Simulation summary

Formula, Space group, Case, Functional, Remark, Result, experimental value
Ga2SeS, P-6m2, -, PBE+D3(BJ), -, effective mass of electrons 0.16 m_0, -
NaAlAsI, Fmmm, -, SCAN, -, calculated bandgap energy 1.62 eV, -
HfTiO4, P4/nbm, geometry optimized from the Pban phase, GGA-PBE, -, formation energy -3.28 eV/atom, "HfTiO4 (orthorhombic alpha-PbO2 type, disordered, Pbcn): formation enthalpy -2034 kJ/mol (powder, 298 K, oxide-melt solution calorimetry with tabulated oxide enthalpies)"
In2B3Al3N8, Pm, -, DFT-LDA, doubtful: it includes the strain energy of another functional's geometry, formation energy -0.79 eV/atom, -
NbTaSi4, Pmma, -, r2SCAN meta-GGA, -, mean density of states in a window of roughly ±0.4 eV centred on EF 0.351 states/eV per atom, -
RbNi2As2, I4/mmm, -, SevenNet-0 (machine-learned potential), doubtful: it relaxed to a cell whose proportions differ from the given one's by over 8%; without LO-TO splitting, highest Γ-point phonon frequency 250 cm^-1, -
PdPtSe2S2, -, "freestanding sheet, uniaxial strain εxx = +0.75%, x ∥ shortest lattice vector", GGA-PBE, -, ionization energy 5.35 eV, -
ScBi2FeO6, R3, +2.25% biaxial strain in the (0001) plane, LDA+U, not the ground state, largest atomic spin magnetic moment 4.205 μB, -
Mo5B2Si, I4/mcm, -, r2SCAN meta-GGA, -, crystal density 8.714 g cm⁻³; average distance from each atom to its closest neighbor 2.296 Å; unit cell dimension a 6.029 Å; unit-cell edge length c 11.10 Å; mean first-shell distance at the Mo site 2.507 Å, "density 8.81 g/cm³ (T2), a = 6.001, c = 11.022 Å (powder X-ray diffraction)"
TaCrN2, P-6, -, MACE-MPA-0 (machine-learned potential), -, elastic modulus C44 94.57 GPa, -
Li2TaNbO6, Amm2, at 5 GPa, PBE0@PBE, -, calculated direct band gap 6.145 eV, -
Cd3HgSe4, Cmmm, -, GGA-PBEsol, -, formation energy -0.37 eV/atom, -
Sr2ScNbO6, I4/m, -1.5% uniaxial strain along [100], GGA-PBEsol, doubtful: the result may have an error that comes from the set-up or the analysis, effective mass of electrons 0.80 m_0, -
Hg5Se4Te, I-4m2, -, optB88-vdW, -, calculated bandgap energy 0.00 eV, -
Te2MoO9, P-3m1, at 6 GPa, HSE06@PBE, -, calculated bandgap energy 2.39 eV, -
Ti2IrPdSi4, Pm, ε_biax = +1.5% in the (001) plane, r2SCAN meta-GGA, -, mean density of states in a window of roughly ±0.2 eV centred on EF 0.481 states/eV per atom; E_strained − E_unstrained 2.212 meV/atom; mean in-plane stress σ∥ (positive = tensile) 1.690 GPa, -
RuNiSi4, R-3m, -, GGA-PBEsol, -, lowest optical-branch frequency at the BZ center (negative for an imaginary mode) 90.31 cm^-1, -
Ru2CoNiAl4, R-3m, -, PET-OMat-S (machine-learned potential), -, incompressibility 185 GPa, -
PdNi, R-3m, -1.5% [11-20] uniaxial strain, GGA-PBE, -, unit cell dimension a 2.700 Å; unit-cell edge length c 12.75 Å; crystal density 10.34 g cm⁻³; average distance from each atom to its closest neighbor 2.630 Å; shortest bond length from Pd to its first coordination sphere 2.630 Å; longest Pd–neighbour distance in the first coordination sphere 2.700 Å, -
RuW2NbO8, Cmmm, +4.5% [001] uniaxial strain, LAK, doubtful, mean density of states in a window of roughly ±0.4 eV centred on EF 0.336 states/eV per atom, -
Ba2AlTaO6, Fm-3m, -, GGA-PBE, -, effective mass of electrons 0.82 m_0, -
AuCuV2Se4, P-6m2, -, PET-OMat-S (machine-learned potential), -, mean atomic volume 19.4 Å³/atom, -
TaReMo2P4, Pmm2, "+2% (001) biaxial strain, out-of-plane dimension fixed", GGA-PBE, -, average distance from each atom to its closest neighbor 2.497 Å; shortest bond length from P to its first coordination sphere 2.485 Å; longest P–neighbour distance in the first coordination sphere 2.550 Å, -
CrPtTe4, P2/m, at 4 GPa, rev-vdW-DF2, -, mean atomic volume 23.9 Å³/atom, -